Within r²SCAN, a neutral Sc vacancy in ScNi2Si (P63/mmc, No. 194) (32 atoms/cell) is found to have a density of states N(E) averaged over approximately EF ± 0.4 eV of 0.523 states/eV per atom. Within r²SCAN, a neutral Li vacancy in RbLi2F3 (I4/mmm, No. 139) (30 atoms/cell) is found to have a total spin moment per cell of 1 μ_B and a maximum site-projected spin moment of 0.123 μ_B. ZrSe2 (zirconium(IV) selenide) (Fd-3m, No. 227) was studied in evGW0@r2SCAN, where its calculated energy gap equals 0.74 eV. As measured, ZrSe2 (P-3m1) has a band gap of 1.12 eV (single crystal, optical absorption). Within HSE06, Li2B4O7 (LB4) (I41cd, No. 110) is found to have a lattice parameter a of 9.467 Å and a c lattice constant of 10.74 Å. In the lab, it shows a = 9.475, c = 10.283 Å (single crystal). Neutral interstitial Cu in SrCuNiF6 (C2, No. 5) (27-atom host supercell, chemical potentials taken from the elemental phases) was studied in r²SCAN, where its defect formation energy equals 1.71 eV. YCoRhB2C (I-4m2) was studied in r²SCAN (remark: doubtful: the average over energy may be far from the value at the Fermi level itself, and can even change the other way), where its density of states N(E) averaged over approximately EF ± 0.4 eV equals 0.635 states/eV per atom. Within PBEsol, a neutral Rh vacancy in RhCu5 (R32, No. 155) (Cu-rich limit, 24-atom supercell) is found to have a defect formation energy of 1.33 eV. Br substituting for S (next to 1 Ge) in Ag2GeS3 (Cmc21) (1 in 24) was studied in rMS-RPBEl (remark: doubtful: a missing or small moment may come from starting with too little spin, or none), where its calculated energy of the lowest unoccupied state relative to the highest occupied state equals 0.000 eV. Mo substituting for Ta in TiSi3TaC5 (P3m1) (1 in 4) was studied in BEEF-vdW, where its density of states N(E) averaged over approximately EF ± 0.4 eV equals 0.196 states/eV per atom. Within HSE06, a H-on-O substitution (3-fold site) in InGaZnO4 (indium gallium zinc oxide) (Cmcm, No. 63) (4.17% H doping) is found to have a calculated maximum gap around the Fermi energy of 2.834 eV and a calculated energy of the lowest unoccupied state relative to the highest occupied state of 0.000 eV. As measured, undoped InGaZnO4 (R-3m) has a band gap of 3.27 eV (powder, optical gap). A neutral Ti-on-Zr antisite in ordered SrZr0.5Ti0.5O3 (C2/m, No. 12) (40-atom host supercell, chemical potentials taken from the elemental phases) was studied in r2SCAN+D3(BJ)-ATM, where its defect formation energy equals 0.86 eV. A neutral Ir-on-Pd antisite in IrRhPd (P-3m1, No. 164) (54 atoms/cell) was studied in PBEsol, where its density of states N(E) averaged over approximately EF ± 0.4 eV equals 1.230 states/eV per atom. Within PBEsol, ZnCd2Te3 (Cmc21) is found to have a calculated energy gap of 0.87 eV. a PuIr2Si2(100) slab (P4/nmm, No. 129) (6.1-Å-thick slab) was studied in PBEsol (remark: not the ground state), where its ⟨dNN⟩ equals 2.496 Å, its slab thickness between the outermost nuclei equals 4.296 Å and its shortest interatomic distance equals 2.332 Å. Within r2SCAN+D3(BJ), HfZrVS6 (Cm) is found to have a magnetization M of 0.11 μ_B/atom. A (100) film of YMnPdSi2 (thickness of about 8 Å, with substitution of the outermost Mn by Re) was studied in SOGGA, where its work function φ equals 4.41 eV. A neutral O interstitial in ordered HfS0.2Se1.8 (P3m1, No. 156) (45 atoms/cell) was studied in DD-r2SCANH, where its calculated maximum gap around the Fermi energy equals 1.036 eV and its calculated energy of the lowest unoccupied state relative to the highest occupied state equals 1.036 eV. Within N12, a neutral In vacancy (next to 2 As and 2 Sb) in In2B2As3Sb (Cm, No. 8) (48-atom host supercell, chemical potentials taken from the elemental phases) (remark: doubtful: it includes the strain energy of another functional's geometry) is found to have a defect formation energy of -0.62 eV. HfTi2SiO8 (P2, No. 3) was studied in PBEsol, where its calculated maximum gap around the Fermi energy equals 2.577 eV and its calculated energy of the lowest unoccupied state relative to the highest occupied state equals 2.577 eV. A neutral Hf vacancy (8-fold site) in Hf5Ge4 (P63/mcm, No. 193) (Ge-rich limit, 36-atom supercell) was studied in PBEsol, where its defect formation energy equals 1.24 eV. MgZr2Ti (P4/mmm, No. 123) was studied in EAM (force field) (remark: without LO-TO splitting), where its highest Γ-point phonon frequency equals 289 cm⁻¹. Within HSE06, a neutral Sb vacancy (site 3 of 3) in In6P2AsSb3 (Pmm2, No. 25) (24 atoms/cell) is found to have a calculated maximum gap around the Fermi energy of 0.213 eV and a calculated energy of the lowest unoccupied state relative to the highest occupied state of 0.000 eV. An In-on-Sb substitution in YPd6Sb (P4/mmm, No. 123) (1 out of 4) was studied in r²SCAN, where its energy of substitution equals -0.81 eV. Within GAM, Nb substituting for Ni in L12 Ni3Ge (Pm-3m) (1 in 24) is found to have an energy of substitution of 1.13 eV.